Task: estimate the GGA-PBEsol result for CSiO4 (space group I41md).
Answer: volume 9.5 Å3/atom

Q: What does PBE+D3(BJ) give for 1T-titanium(IV) telluride (space group #164)?
A: The near-Fermi-level density of states (DOS, window half-width ≈ 0.2 eV) is 0.474 states/eV per atom, the average Fermi velocity is 4.568 10⁵ m/s, the unscreened plasma energy averaged over polarisation directions is 3.478 eV, the unscreened plasma energy in the basal plane is 3.935 eV, the bare c-axis plasma frequency ω<sub>p</sub>,c is 2.306 eV and the orientation-averaged ρλ product is 20.56 10⁻¹⁶ Ω m².

Task: estimate the rev-vdW-DF2 result for PbZnTe<sub>2</sub> (space group #156).
Answer: formation energy from the elements -0.26 eV atom⁻¹

Task: estimate the vdW-DF result for cubic perovskite CaHfO3 (space group Pm-3m) (remark: doubtful).
Answer: orientationally averaged effective hole mass (harmonic average) 1.329 m_e

Q: What does LDA give for ordered Ge<sub>0.25</sub>Si<sub>0.75</sub> (space group #156) (+3% (0001) biaxial strain)?
A: The volume is 21.3 Å3/atom.

Q: What does PET-OMat-S (machine-learned potential) give for ordered AlP<sub>0.2</sub>As<sub>0.4</sub>Sb<sub>0.4</sub> (space group #160)?
A: The formation energy from the elements is -0.32 eV atom⁻¹.

Q: What does GW (G0W0@PBE) give for ordered Hf<sub>0.5</sub>Zr<sub>0.5</sub>O<sub>2</sub> (space group #115)?
A: The calculated lowest direct band-gap energy E<sub>dir</sub> is 5.985 eV.

Task: estimate the GGA-PBEsol result for ordered Ta<sub>0.5</sub>Nb<sub>0.5</sub>AsP (space group #8) (uniaxial strain ε = +1% along [001]).
Answer: a-axis lattice constant 9.078 Å, unit-cell parameter b 3.296 Å, cell parameter along the c axis 13.53 Å, density ρ 8.030 g/cm3, mean NN distance 2.515 Å and min. Nb–1NN distance 2.572 Å

Q: What does LDA give for ZrSiC<sub>2</sub> (space group #160) (uniaxial strain ε = +2.25% along [0001])?
A: The volume is 13.0 Å3/atom.

Task: estimate the GGA-PBEsol result for Cd4Te3Se (space group P-43m) (+5.4% shear strain between [001] and [110]).
Answer: effective mass of electrons 0.05 m_e

Task: estimate the Tersoff (force field) result for SiGe (space group P3m1) (+3.6% biaxial strain in the (0001) plane).
Answer: lowest q = 0 optical phonon frequency ν<sub>opt</sub> (minus sign if imaginary) 92.83 cm⁻¹

Q: What does GGA-PBE give for ZrWSn2Se4S4 (space group C2/m) (+1.5% biaxial strain in the (100) plane) (remark: doubtful: the average over energy may be far from the value at the Fermi level itself, and can even change the other way)?
A: The near-Fermi-level density of states (DOS, window half-width ≈ 0.4 eV) is 0.430 states/eV per atom.

Q: What does LDA give for MnNiSb<sub>2</sub>S<sub>6</sub> (space group #5)?
A: The magnetization M is 0.19 μB/atom.

Task: estimate the GGA-PBEsol result for TaSi<sub>2</sub> (tantalum disilicide) (space group #139).
Answer: volume 14.4 Å3/atom
When TaSi2 (P6422) is measured, the volume is 14.47 Å³/atom (diffraction).

Task: estimate the r²SCAN result for WPt (space group #51) (-1% (100) biaxial strain).
Answer: a-axis lattice constant 4.517 Å, unit-cell parameter b 2.714 Å, cell parameter along the c axis 4.924 Å, density ρ 20.84 g/cm3, mean NN distance 2.714 Å and min. Pt–1NN distance 2.714 Å

Task: estimate the r²SCAN result for RuMo (space group #221) (remark: doubtful: it includes the strain energy of another functional's geometry).
Answer: formation energy from the elements 0.32 eV atom⁻¹